DFT results

- AgMg₃Se₄ (No. 121): r²SCAN+rVV10 intermediate-to-maximum principal plasma frequency ratio 1, solar absorptivity of a planar surface 80 %, visible light transmission (VLT) at 10 nm film thickness 94 %, plasmonic FOM (−Re ε/Im ε) at 633 nm 0.00, optical reflectivity at a wavelength of 633 nm 8 %, 633 nm reflectivity contrast between light polarizations 6 points
- Sm₃Au₃Bi₄ (No. 220): HSE06 formation energy per atom -0.8 eV per atom
- AlTi₂O₅ (No. 63), ISPIN = 1: r²SCAN atomic volume 11 Å3/atom
- PbNd₂Si₂Se₈ (110) surface (No. 15): r²SCAN+rVV10 surface energy σ 0.4 J/m²
- Cu₂Sc₂O₅ (No. 33): r²SCAN+U atomic volume 11 Å3/atom; vs experiment: volume = 11.26 Å³/atom (diffraction)
- Lu₆WO₁₂ (No. 148): Boltzmann equation in r²SCAN off-diagonal share of the lattice thermal conductivity at 300 K from r2SCAN Boltzmann transport 11.07 %, ratio of κL in the most conductive direction to that in the least conductive at 300 K (Boltzmann transport, r²SCAN) 1.31, r2SCAN BTE phonon thermal conductivity κph in the direction of poorest heat conduction at 300 K 3.83 W/m-K, average phonon broadening relative to mode frequency at 300 K from the BTE with the r2SCAN functional 2.43 %, direction-averaged lattice contribution to the thermal conductivity at 300 K from Boltzmann transport theory at the r2SCAN level 4.23 W/m-K, isotropically averaged lattice contribution to the thermal conductivity for a crystallite size of 20 nm at 300 K (DFT, r2SCAN) 1.93 W/m-K
- TbMn₄Si₂ (041) surface (No. 65): r²SCAN work function 3.9 eV
- Fe₂MnAl (112) surface (No. 139): r²SCAN work function 4.7 eV